{"compound": "AgAu3", "space_group": "R-3m", "system": "neutral Au vacancy (VAu) (site 4 of 4), 32 atoms/cell", "method": "DFT (r2SCAN)", "remark": "doubtful", "electronic DOS in a window of about ±0.4 eV centered on the Fermi energy [states/eV per atom]": 0.323}
{"compound": "hexagonal-diamond Ge", "system": "substitutional Si (SiGe), substitution level 1/36", "method": "WC", "remark": "doubtful: it includes the strain energy of another functional's geometry", "substitutional energy [eV]": 0.07}
{"compound": "Nb", "space_group": "Im-3m", "system": "Ta substituting for Nb, 1 in 32", "method": "DFT (LDA)", "length of lattice vector a [angstrom]": 3.249, "average nearest-neighbor distance at the 8-coordinate dopant site [angstrom]": 2.824, "volume change per atom [%]": 0.037}
{"compound": "rock-salt CdS", "system": "In substituting for Cd (InCd), substitution level 1/16", "method": "PET-OMAD-S (machine-learned potential)", "substitutional energy [eV]": -0.18}
{"compound": "Zn3MgO4", "space_group": "P3m1", "method": "DFT (r2SCAN)", "length of lattice vector a [angstrom]": 3.252, "c [angstrom]": 10.36}
{"compound": "GaInSeTe", "space_group": "Cm", "system": "sheet, 2-layer slab", "method": "DFT (LDA)", "remark": "doubtful", "EA [eV]": 4.63}
{"compound": "Pt2GeSi", "space_group": "Pmc2_1", "system": "+1% biaxial strain in the (001) plane, indexed on the ordered cell", "method": "DFT-PBE", "electronic DOS in a window of about ±0.4 eV centered on the Fermi energy [states/eV per atom]": 0.260}
{"compound": "ZnMgO2", "space_group": "P4/mmm", "method": "hybrid DFT (HSE06)", "calculated band gap Eg [eV]": 3.25, "experiment": "Mg0.5Zn0.5O (alloy): band gap = 4.5 eV (film)"}
{"compound": "TiNbTaN3", "space_group": "P3", "system": "neutral antisite Ta on the Ti sublattice (TaTi), 36-atom supercell, elemental reference states", "method": "RPBE", "remark": "doubtful: it includes the strain energy of another functional's geometry", "formation energy E_f [eV]": 0.52}
{"compound": "Ge2SSe", "system": "neutral antisite S on the Se sublattice (SSe) in a sheet, 32 atoms/cell", "method": "DFT-PBE", "EA [eV]": 3.34}
{"compound": "Ta3C2N", "space_group": "R32", "method": "DFT-PBEsol", "K0 [GPa]": 327}
{"compound": "CsCl-type RbBr", "space_group": "Pm-3m", "system": "(110) surface, 8.6 Å film", "method": "PET-OMat-S+D3(BJ) (machine-learned potential)", "γ_surf [J/m^2]": 0.26}
{"compound": "AuCu", "system": "(110) film, about 10 Å thick, with Ni for the outermost Au", "method": "DFT (LDA)", "remark": "doubtful", "electronic DOS in a window of about ±0.2 eV centered on the Fermi energy [states/eV per atom]": 0.477}
{"compound": "WSeTe", "system": "sheet", "method": "DFT-PBE", "remark": "doubtful", "EA [eV]": 3.24}
{"compound": "Al10WTa", "space_group": "P312", "system": "neutral Al vacancy (VAl) (site 1 of 5), 36-atom supercell, elemental reference states", "method": "PW91", "remark": "doubtful: it includes the strain energy of another functional's geometry", "formation energy E_f [eV]": 1.94}
{"compound": "Ni2GeSi", "space_group": "Pmn21", "system": "(100) surface, 10.1 Å film", "method": "SevenNet-0 (machine-learned potential)", "γ_surf [J/m^2]": 1.26}
{"compound": "NbScB4", "space_group": "Pmmm", "system": "S substituting for B (SB) (site 2 of 2), substitution level 1/16", "method": "DFT-PBEsol", "electronic DOS in a window of about ±0.4 eV centered on the Fermi energy [states/eV per atom]": 0.266}
{"compound": "IrGe", "space_group": "Pnma", "system": "(010) surface plane, 3.6 Å thick layer", "method": "WC", "electron work function [eV]": 4.69}
{"compound": "2H-WTe2", "space_group": "P63/mmc", "method": "HSE06@PBE", "calculated band gap Eg [eV]": 1.17, "experiment": "WTe2 (Pmn21): band gap = 0.07 eV (nanostructure, 1 layer, micro-focus laser ARPES at 30-40 K)"}
{"compound": "Ga2NAs", "space_group": "P3m1", "system": "neutral antisite Ga on the As sublattice (GaAs), 36 atoms/cell", "method": "DFT-PBEsol", "electronic DOS in a window of about ±0.4 eV centered on the Fermi energy [states/eV per atom]": 0.132}
{"compound": "Sb2STe2", "space_group": "R3m", "system": "sheet, 2-layer slab", "method": "r2SCAN+rVV10", "remark": "doubtful", "EA [eV]": 5.36}
{"compound": "L12-ordered PtFe3", "method": "DFT-PBEsol", "remark": "doubtful: it includes the strain energy of another functional's geometry", "E_form [eV atom⁻¹]": -0.02}
{"compound": "Al4CoRu", "space_group": "R-3m", "system": "(11-20) surface plane, 4.1 Å thick layer", "method": "DFT-PBEsol", "electronic DOS in a window of about ±0.2 eV centered on the Fermi energy [states/eV per atom]": 0.591}
{"compound": "Cd2AsP3", "space_group": "C2", "system": "Ga substituting for Cd, 1 in 8", "method": "DFT-PBEsol", "substitutional energy [eV]": 0.38}